Calculated properties

HgBa (space group Pm$\bar{3}$m, No. 221), +2% (001) biaxial strain by r²SCAN => volume 36.9 Å^3/atom
Sr2GaSbO6 (space group Fm-3m), +2% biaxial strain in the (110) plane by RPBE => volume 13.7 Å^3/atom
LaCuOSe (space group P4/nmm), -1% biaxial strain in the (110) plane by MACE-MPA-0 (machine-learned potential) => volume 18.2 Å^3/atom; vs observed: unstrained LaCuOSe (P4/nmm): volume = 18.19 Å³/atom (diffraction)
B$_5$P$_3$N$_2$ (space group R3m, No. 160) by LDA => hole effective mass (harmonic mean over directions) 0.328 m_e
nickel, -1.5% strain applied along the [110] axis by EAM (force field) => volume 10.8 Å^3/atom; vs observed: unstrained Ni (Fm-3m): volume = 10.94 Å³/atom (diffraction)
low cristobalite (silicon(IV) oxide), under 2.5 GPa by PET-MAD-S 1.6 (machine-learned potential) => volume 12.6 Å^3/atom; vs observed: SiO2 (P41212) at ambient pressure: volume = 14.11 Å³/atom (10 K, diffraction)
fluorite-type SnO2 (space group Fm-3m) by PBEsol (remark: without LO-TO splitting) => highest Γ-point phonon frequency 517 1/cm; vs observed: SnO2 (rutile, P42/mnm): highest zone-centre phonon = 776 cm⁻¹ (B2g Raman)
SnTiSr$_2$O$_6$ (space group I4/m, No. 87), +2% strain applied along the [110] axis by HSE03 => calculated direct gap E$_g$,dir 4.070 eV
GaB$_3$N$_3$P (space group Pmm2, No. 25) by rev-vdW-DF2 => lattice parameter a 2.813 angstrom, b-axis lattice constant 6.616 angstrom, c 5.065 angstrom, D$_{calc}$ 3.085 g/cm³, average nearest-neighbor distance ⟨d$_{NN}$⟩ 1.553 angstrom, shortest bond length from P to its first coordination sphere 1.780 angstrom
Y2In3Al2N7 (space group R3m) by PBE => hole effective mass (harmonic mean over directions) 0.911 m_e
GaSc$_2$N$_3$ (space group P3m1, No. 156), P3m1 ordering, 17% unlike pairs by PET-MAD-S 1.6 (machine-learned potential) => volume 13.3 Å^3/atom
In$_4$AsP$_3$ (space group Cm, No. 8), Cm ordering, 46% unlike pairs by PBEsol (remark: doubtful: it includes the strain energy of another functional's geometry) => total energy with respect to the Cm configuration with 42% unlike-atom pairs -0.869 meV per atom
rock-salt lithium chloride (space group Fm$\bar{3}$m, No. 225), +2% (111) biaxial strain by LDA => ε$_s$ 11.6; vs observed: unstrained LiCl (Fm-3m): static permittivity = 11.95 (tabulated)
HfZrNb2O8 (space group P-4m2), -2% biaxial strain in the (001) plane by PBE (remark: doubtful: the average over energy may be far from the value at the Fermi level itself, and can even change the other way) => D(E) averaged from about 0.4 eV below to about 0.4 eV above E$_F$ 0.535 states/eV per atom
NbTaLi$_2$Se$_6$ (space group R3, No. 146) by SevenNet-0 (machine-learned potential) => G$_{Hill}$ 6.42 GPa, isotropic Young's modulus in the Voigt–Reuss–Hill (VRH) scheme 18.13 GPa, elastic stiffness constant C$_{11}$ 57.11 GPa, elastic stiffness constant C$_{12}$ 17.98 GPa, elastic stiffness constant C$_{13}$ 23.45 GPa, elastic stiffness constant C$_{33}$ 61.59 GPa
Sb$_2$Se$_2$Te (space group R$\bar{3}$m, No. 166) by HSE06@PBE => calculated direct gap E$_g$,dir 0.441 eV
SnGe9 (space group R3m), -1.2% uniaxial strain along [1-100] by PBEsol => c 50.15 angstrom, D$_{calc}$ 5.371 g/cm³, average nearest-neighbor distance ⟨d$_{NN}$⟩ 2.470 angstrom, shortest bond length from Ge to its first coordination sphere 2.446 angstrom, maximum distance from Ge to its first-shell neighbors 2.640 angstrom
CaHgAs (space group P63/mmc) by PBEsol => ΔE$_f$ -0.57 eV per atom
BiInCu$_3$Ni$_3$ (space group Pm, No. 6), +0.5% (001) biaxial strain by SevenNet-l3i5 (machine-learned potential) (remark: doubtful: it relaxed to a cell whose proportions differ from the given one's by over 8%) => E$_{strain}$ 0.312 meV per atom, average in-plane normal stress (+ tensile, − compressive) 0.663 GPa
T2-V$_5$B$_2$Si, +1.6% (100) biaxial strain by r²SCAN => volume 11.4 Å^3/atom; vs observed: unstrained V5B2Si (I4/mcm): volume = 11.38 Å³/atom (diffraction)
lead zirconate titanate 50/50 (space group Imm2, No. 44), shear strain of +0.75% between the [001] and [010] directions by PBEsol => calculated direct gap E$_g$,dir 2.766 eV
CsI3 (space group I4/mmm) by PBE+D3(BJ) => average Fermi velocity 3.335 10⁵ m/s
cubic SrVO3 (space group Pm-3m) by PW91 (remark: doubtful) => magnetic moment per atom 0.09 μB per atom
WTaN$_2$ (space group P3m1, No. 156), same cell size and shape as MoWN$_2$ by PBEsol => D(E) averaged from about 0.4 eV below to about 0.4 eV above E$_F$ 0.359 states/eV per atom